Computed values

Experimentally, Ni2Mo3O8 (P63mc) has an ordered moment of 1.47 μB (hexagonal, polar honeycomb M2Mo3O8 type, single crystal, for Ni, 2 K, single-crystal neutron diffraction). At the BLYP level, Ni2Mo3O8 (space group P63mc, No. 186) shows a spin moment of Ni of 1.48 μB. In experiments on Cu2O(SO4) (C2/m), the volume is 11.94 Å³/atom (diffraction). At the r2SCAN level, dolerophanite (Cu2O(SO4)) shows a volume of 11.9 Å³/atom. In the lab, NiGa (Pm-3m) shows a = 2.879 Å (β, CsCl type). According to r2SCAN, B2 NiGa has a lattice constant a of 2.883 Å. Measurements on Hg3AsS4Br (P63mc) find a band gap of 2.43 eV (optical absorption). According to G0W0@r²SCAN, Hg3AsS4Br (space group P63mc) (on the r2SCAN structure) has a theoretical band gap of 2.73 eV. Experimentally, SiB6 (Pm-3m) has a = 4.13 Å (diffraction). According to RPBE, cubic SiB6 has a lattice constant a of 4.157 Å. According to r²SCAN+D4, Zn3In2S6 (space group P3m1, No. 156) has a formation energy of -0.82 eV/atom. At the r²SCAN+rVV10 level, beta-Ba2TiO4 shows a cohesive energy of 6.31 eV per atom. At the RPBE, Reuss's bound, as under hydrostatic pressure level, CsTi3Bi5 (space group P6/mmm) shows a bulk modulus of 13 GPa.